First-principles data

As measured, Mg3As2 (Pn-3m) has a volume of 22.70 Å³/atom (diffraction). With LAK, we obtain for beta-Mg3As2 (P-3m1) a volume of 21.4 Å³ per atom.
Calculations on rutile germanium(IV) oxide with DFT-PBEsol yield a lowest zone-center optical phonon frequency (negative if imaginary) of 148.6 1/cm.
Calculations on Hf2ZrTiO8 (P-42m) (-2.4% biaxial strain in the (001) plane) with RPBE yield a calculated direct gap Eg,dir of 3.516 eV.
Calculations on MoTaS2Se2 (#187) (in the unit cell of MoReS2Se2) with DFT-PBE yield a DOS at the Fermi level of 0.469 states/eV per atom.
With DFT-PBE, we obtain for the lutetium ruthenium silicide Lu2Ru3Si5 (#72) (in the unit cell of Lu2Co3Si5) a mean NN distance of 2.392 Å and an average Ru-site bond length (first coordination sphere) of 2.371 Å.
Experiment gives Si0.5Ge0.5 (alloy, amorphous) an optical gap of 1.45 eV (film, hydrogenated a-Si,Ge:H, about 50 at.% Ge, glow discharge, Tauc plot). With GFN1-xTB (tight binding), we obtain for SiGe (R-3m) (+3% uniaxial strain along [11-20]) a calculated energy band gap of 0.00 eV.
With DFT-PBE, we obtain for Sc2ZrSiO7 (#36) (remark: doubtful) a reciprocal of the direction-averaged inverse hole effective mass of 1.621 m₀.
Calculations on the titanium cobalt silicide TiCoSi (#189) (uniaxial strain ∥ [0001]: +1.5%, transverse dimensions constant) with DFT-PBEsol yield a DOS near EF (about ±0.2 eV) of 0.697 states/eV per atom, a strain energy per atom of 2.051 meV/atom and a σ_uniaxial (tensile > 0) of 4.605 GPa.
Calculations on intermetallic AlCo3 (#221) with DFT-PBE yield a net magnetic moment μ of 0.96 Bohr magnetons per atom.
Calculations on the tantalum vanadium silicide TaVSi4 (#3) (+2% biaxial strain parallel to (100), zero out-of-plane strain) with DFT (LDA) (remark: doubtful) yield a strain energy per atom of 16.51 meV/atom.
Calculations on the tantalum niobium carbide TaNb2C3 (#139) with PET-OMAD-S (machine-learned potential) yield a bulk elastic modulus of 287 GPa.
With rev-vdW-DF2, we obtain for AlB5N6 (#38) an a of 6.642 Å, a unit-cell parameter b of 2.595 Å, a cell length c of 13.78 Å, a ρ of 2.309 g cm⁻³ and a mean NN distance of 1.477 Å.